Nd2Mn3Cu9P7 (P-6): theory against experiment

Volume
- calculated, r²SCAN: 14.51 Å³/atom
- expt.: 14.72 Å³/atom (173 K, diffraction)